Crystal, Space group, Functional, Result, measured
MgNiPb2, Cmcm, r2SCAN meta-GGA, cell volume per atom 22 Å³ per atom, -
orthorhombic C1 Mg1 O3, "Pnma, #62", DFT (PBE), magnetic moment per atom 0.0 μB/atom, -
RbCaF3, Pm-3m, r2SCAN meta-GGA, magnetic moment per atom 0.0 μB/atom, -
CuPS3, C222, a fit to the RPA's screening (on r2SCAN's bands), range-separation parameter of the model dielectric function 1.29 Å⁻¹, -
tetragonal F2 V1, "P4₂/mnm, #136", r2SCAN+rVV10, largest local moment 2.24 μ_B; saturation magnetization 0.00 T; energy of the lowest non-ferromagnetic order relative to the ferromagnetic state -8 meV per magnetic atom, -
ilmenite MgIrO₃, -, r2SCAN meta-GGA, ρ_calc 8.25 g/cm^3; energy relative to competing phases 141 meV atom⁻¹; E_coh 5.09 eV atom⁻¹; density of states at the Fermi energy 0.23 per eV per atom, -
NaSbS2, C2, r2SCAN meta-GGA, calculated energy band gap 1.6 eV, "NaSbS2 (C2/c): optical gap = 1.73 eV (at room temperature, by diffuse reflectance, on a powder)"
orthorhombic Bi1 Cu2 Na1 O4, "Imm2, #44", r2SCAN meta-GGA, ρ_calc 6.97 g/cm^3; energy relative to competing phases 77 meV atom⁻¹; E_coh 3.86 eV atom⁻¹, -
orthorhombic K1 O5 Rb1 Sr1 W1, "Ama2, #40", r2SCAN meta-GGA, heat of formation -2.4 eV atom⁻¹, -
cubic F3 Ti1, "Pm3̄m, #221", DFT (PBE), ρ_calc 2.83 g/cm^3; energy relative to competing phases -189 meV atom⁻¹; E_coh 5.53 eV atom⁻¹; density of states at the Fermi energy 0.55 per eV per atom, "F3 Ti1 (R-3c): density = 3 g/cm³ (powder), cohesive energy = 5.36 eV per atom (heats of formation)"
monoclinic In1 Na3 S3, "C2/c, #15", r2SCAN+rVV10, cell volume per atom 25 Å³ per atom, volume = 25.03 Å³/atom (diffraction)
TlInCl2, Pnma, DD-RSH-CAM with spin-orbit coupling, calculated energy band gap 2.4 eV, -